DFT results

Compound; Space group; System; Method; Remark; Result; expt.
ZnPbPAs; P3m1; on the lattice of ZnSnPAs; MACE-MPA-0 (machine-learned potential); -; "shear modulus (VRH average) 17.67 GPa; aggregate Young's modulus Y (VRH) 48.66 GPa; stiffness matrix element C11 101.9 GPa; stiffness matrix element C12 51.87 GPa; stiffness matrix element C13 44.76 GPa; stiffness matrix element C33 107.3 GPa"; -
zinc blende BP; -; -; r²SCAN; -; "shear modulus (VRH average) 173.4 GPa; aggregate Young's modulus Y (VRH) 388.1 GPa; stiffness matrix element C11 361.2 GPa; stiffness matrix element C12 73.99 GPa; stiffness matrix element C44 196.8 GPa"; shear modulus 157 GPa (polycrystal, derived from nanoindentation modulus and X-ray bulk modulus), Young's modulus 362 GPa (polycrystal, nanoindentation), C11 315 GPa (zincblende), C12 100 GPa (zincblende, 298 K, Brillouin scattering), C44 160 GPa (293 K)
YNaS2; R-3m; -; PET-MAD-S 1.6 (machine-learned potential); -; "shear modulus (VRH average) 34.09 GPa; aggregate Young's modulus Y (VRH) 83.10 GPa; stiffness matrix element C11 113.3 GPa; stiffness matrix element C12 27.24 GPa; stiffness matrix element C13 24.11 GPa; stiffness matrix element C33 74.59 GPa"; -
Cr3MoSi4; R3; -; MACE-MPA-0 (machine-learned potential); -; "shear modulus (VRH average) 105.0 GPa; aggregate Young's modulus Y (VRH) 264.6 GPa; stiffness matrix element C11 306.3 GPa; stiffness matrix element C12 109.1 GPa; stiffness matrix element C13 119.5 GPa; stiffness matrix element C33 350.9 GPa"; -
Co3MgO4; P2/m; -; PET-OMat-S (machine-learned potential); doubtful; "shear modulus (VRH average) 81.10 GPa; aggregate Young's modulus Y (VRH) 206.7 GPa; ν_VRH 0.275; longitudinal sound speed in the polycrystalline material 6.822 km s⁻¹; shear sound speed (polycrystalline) 3.804 km s⁻¹; Debye temperature from elastic constants 588.9 K"; -
Sn2Ni3Ag3; P4mm; -; SevenNet-0 (machine-learned potential); -; "shear modulus (VRH average) 15.83 GPa; aggregate Young's modulus Y (VRH) 45.04 GPa; ν_VRH 0.423; longitudinal sound speed in the polycrystalline material 3.550 km s⁻¹; shear sound speed (polycrystalline) 1.300 km s⁻¹; Debye temperature from elastic constants 173.2 K"; -
AlGa2P3; P3m1; -; LDA; -; "shear modulus (VRH average) 50.97 GPa; aggregate Young's modulus Y (VRH) 129.0 GPa; stiffness matrix element C11 169.3 GPa; stiffness matrix element C12 58.29 GPa; stiffness matrix element C13 47.92 GPa"; -
CdHgS2; P6_3mc; -; PET-OMAD-S (machine-learned potential); -; "shear modulus (VRH average) 15.28 GPa; aggregate Young's modulus Y (VRH) 42.23 GPa; stiffness matrix element C11 82.17 GPa; stiffness matrix element C12 53.66 GPa; stiffness matrix element C13 42.77 GPa; stiffness matrix element C33 93.18 GPa"; -
In4GaAs5; Cm; -; PET-OMAD-S (machine-learned potential); -; "shear modulus (VRH average) 25.94 GPa; aggregate Young's modulus Y (VRH) 67.00 GPa; ν_VRH 0.291; estimated Vickers hardness (empirical correlation) 3.917 GPa; longitudinal sound speed in the polycrystalline material 3.989 km s⁻¹; shear sound speed (polycrystalline) 2.164 km s⁻¹"; -
GeTi2O6; C2; -; GGA-PBE; -; "shear modulus (VRH average) 15.42 GPa; aggregate Young's modulus Y (VRH) 32.35 GPa; ν_VRH 0.049; longitudinal sound speed in the polycrystalline material 3.488 km s⁻¹; shear sound speed (polycrystalline) 2.402 km s⁻¹"; -
PdSi; P2_13; -; MACE-MPA-0 (machine-learned potential); -; "shear modulus (VRH average) 23.27 GPa; aggregate Young's modulus Y (VRH) 65.43 GPa; stiffness matrix element C11 139.3 GPa; stiffness matrix element C12 103.9 GPa; stiffness matrix element C44 27.95 GPa; ν_VRH 0.406"; -
thortveitite-type Cd2As2O7; C2/m; -; PET-MAD-S 1.6 (machine-learned potential); -; "shear modulus (VRH average) 37.62 GPa; aggregate Young's modulus Y (VRH) 100.7 GPa; ν_VRH 0.339; longitudinal sound speed in the polycrystalline material 5.371 km s⁻¹; shear sound speed (polycrystalline) 2.651 km s⁻¹; Debye temperature from elastic constants 370.1 K"; -
PbSn4Ge5; R3m; -; GFN1-xTB (tight binding); -; "shear modulus (VRH average) 18.91 GPa; aggregate Young's modulus Y (VRH) 51.15 GPa; stiffness matrix element C11 81.95 GPa; stiffness matrix element C12 44.99 GPa; stiffness matrix element C13 43.46 GPa; stiffness matrix element C33 94.50 GPa"; -
L12 AlPt3; -; -; PET-MAD-S 1.6 (machine-learned potential); -; "shear modulus (VRH average) 90.86 GPa; aggregate Young's modulus Y (VRH) 238.6 GPa; stiffness matrix element C11 301.5 GPa; stiffness matrix element C12 168.1 GPa; stiffness matrix element C44 111.7 GPa; ν_VRH 0.313"; -
SnSi5; P3m1; -; LDA; -; "shear modulus (VRH average) 45.81 GPa; aggregate Young's modulus Y (VRH) 115.7 GPa; stiffness matrix element C11 142.8 GPa; stiffness matrix element C12 56.31 GPa; stiffness matrix element C13 40.91 GPa; stiffness matrix element C33 170.1 GPa"; -
B2 NiAl; Pm-3m; -; EAM (force field); -; "shear modulus (VRH average) 67.58 GPa; aggregate Young's modulus Y (VRH) 177.9 GPa; stiffness matrix element C11 198.4 GPa; stiffness matrix element C12 143.1 GPa; stiffness matrix element C44 121.1 GPa"; shear modulus 71.5 GPa (polycrystal, 295 K), Young's modulus 188 GPa (polycrystal, 298 K), C11 211.5 GPa (single crystal), C12 143.2 GPa (B2), C44 112.1 GPa (B2)